1. orthorhombic Nb2MnSi6 (C222): DFT-PBE volume per atom 13.8 Å^3/atom
2. tetragonal Ni4Fe3Pt (I4/mmm): MACE-MPA-0 (machine-learned potential) volume per atom 12.0 Å^3/atom
3. monoclinic SnCSi6 (Pm): DFT-PBEsol volume per atom 18.4 Å^3/atom
4. tetragonal GeO (P4/nmm): r²SCAN+rVV10 volume per atom 13.6 Å^3/atom
5. InGaBi2 (R-3m): PET-MAD-S 1.6 (machine-learned potential) volume per atom 28.4 Å^3/atom
6. HfZrGe2O8 (Pm): DFT-PBEsol (remark: doubtful) volume per atom 17.9 Å^3/atom
7. ScAlInGaO6 (R3): DFT (r2SCAN) volume per atom 10.6 Å^3/atom
8. WZ InAs: DFT (r2SCAN) volume per atom 28.5 Å^3/atom [measured: InAs (F-43m): volume 27.79 Å³/atom (diffraction)]
9. CdHgS2 (P3m1): DFT-PBEsol volume per atom 25.1 Å^3/atom
10. hexagonal Hf4Tl3 (P6/mmm): DFT-PBEsol volume per atom 21.7 Å^3/atom
11. monoclinic InGa3Al2P2As4 (Pm): GFN1-xTB (tight binding) volume per atom 23.1 Å^3/atom
12. Ti2VN3 (I4/mmm): DFT-PBEsol volume per atom 9.0 Å^3/atom
13. monoclinic ordered Si1.5Ge0.5C (C2): DFT-PBE volume per atom 13.7 Å^3/atom
14. monoclinic PdAu2AgCu2Sn2 (Pm): DFT-PBE volume per atom 17.6 Å^3/atom
15. Li2HfO3 (C2/m): DFT (LDA) volume per atom 10.2 Å^3/atom
16. cubic GeTe (Fm-3m): PET-MAD-S 1.6 (machine-learned potential) volume per atom 26.7 Å^3/atom [measured: volume 27.27 Å³/atom (diffraction)]
17. antiperovskite Mn3AgN (Pm-3m): DFT-PBE volume per atom 12.9 Å^3/atom [measured: volume 12.99 Å³/atom (diffraction)]
18. alpha-WSi2: MACE-MPA-0 (machine-learned potential) volume per atom 13.5 Å^3/atom [measured: volume 13.48 Å³/atom (diffraction)]
19. trigonal Al3P2As (P3m1): DFT-PBEsol volume per atom 21.3 Å^3/atom
20. triclinic Li2MgC2O6 (P-1): DFT-PBEsol volume per atom 9.1 Å^3/atom
21. GaN: WC volume per atom 11.8 Å^3/atom [measured: volume 11.52 Å³/atom (diffraction)]
22. BaSO3 (P21/m): MACE-MPA-0+D3(BJ) (machine-learned potential) volume per atom 16.9 Å^3/atom
23. triclinic Pt3AuAg (P-1): PET-OMat-S (machine-learned potential) volume per atom 16.4 Å^3/atom
24. rhombohedral ScRu (R-3m): DFT-PBE volume per atom 16.6 Å^3/atom [measured: ScRu (Pm-3m): volume 16.43 Å³/atom (diffraction)]